Calculated properties

Compound  Space group  Case  Method  Calculated direct band gap [eV]  measured
monoclinic tungsten dioxide  -  -  PBE0  1.16  -
zinc chromite  No. 227  cell and ions relaxed in r2SCAN+U  LC-ωPBE  10.23  -
cubic perovskite thallium manganese chloride  No. 221  -  B3LYP  5.41  -
Rb3Ta2AsS11  Cc  on the r2SCAN+rVV10 structure  r2SCANh  2.80  optical gap = 2.21 eV (powder, electronic absorption spectroscopy)
La₃CuGeSe₇  No. 173  -  HSE06  2.29  band gap = 2.0 eV (hexagonal, approximate value)
olivine-type cadmium orthogermanate  -  single point on the r2SCAN geometry  r2SCANh  2.58  -
KSb  No. 14  structure relaxed with r2SCAN+rVV10  PBE0  1.88  band gap = 0.9 eV
SrTa2O6  Pnma  on the r2SCAN structure  HISS  5.66  band gap = 4.4 eV (orthorhombic)
KY(TeO₃)₂  No. 62  single point on the r2SCAN geometry  HSE06  4.23  -
zinc-blende GaAs  F-43m  on the r2SCAN structure  G0W0@PBE  1.20  band gap = 1.42 eV (300 K, bulk)
Zn₂PN₃  No. 36  single point on the r2SCAN geometry  B3LYP  5.40  -
cubic aluminum arsenide  -  single point on the r2SCAN geometry  PBE0  3.51  smallest direct gap = 3.14 eV (zincblende, 300 K, transmission)
SnGeS₃  No. 14  -  r2SCAN, corrected for spin-orbit coupling  1.96  band gap = 2.23 eV
clausthalite (lead selenide)  -  -  r2SCAN0  1.52  smallest direct gap = 0.29 eV (rocksalt, 300 K)
Ba₂B₆O₉(OH)₄  No. 4  single point on the r2SCAN geometry  LC-ωPBE  12.92  -
Rb₂In₂(Te₄O₁₀)(TeO₃)₂  No. 2  single point on the r2SCAN geometry  CAM-B3LYP  7.42  -